{"formula": "trigonal C5Si3", "sg": "P3m1, No. 156", "xc": "PET-OMAD-S (machine-learned potential)", "formation energy from the elements [eV per atom]": 0.42}
{"formula": "tetragonal Li2VSe2", "sg": "P-4m2, No. 115", "xc": "SevenNet-l3i5 (machine-learned potential)", "formation energy from the elements [eV per atom]": -0.84}
{"formula": "cubic NbRuAgAl", "sg": "F-43m, No. 216", "xc": "GGA-PBE", "formation energy from the elements [eV per atom]": -0.10}
{"formula": "hexagonal MoSSe", "sg": "P-6m2, No. 187", "xc": "r2SCAN+rVV10", "remark": "doubtful: it includes the strain energy of another functional's geometry", "formation energy from the elements [eV per atom]": -0.88}
{"formula": "hexagonal Rh6AgNi", "sg": "P-6m2, No. 187", "xc": "vdW-DF-C09", "remark": "doubtful: it includes the strain energy of another functional's geometry", "formation energy from the elements [eV per atom]": 0.22}
{"formula": "SrSi2", "sg": "P-3m1", "xc": "GGA-PBEsol", "formation energy from the elements [eV per atom]": -0.41, "lab value": "SrSi2 (I41/amd): formation enthalpy -120.9 kJ/mol (298 K, Knudsen effusion mass spectrometry and weight loss)"}
{"formula": "rhombohedral ordered Sn0.25Si0.75O2", "sg": "R3m, No. 160", "xc": "vdW-DF-C09", "remark": "doubtful: it includes the strain energy of another functional's geometry", "formation energy from the elements [eV per atom]": -2.15}
{"formula": "FeCoNi2B4", "sg": "Pmm2", "xc": "PET-OMat-S (machine-learned potential)", "formation energy from the elements [eV per atom]": -0.30}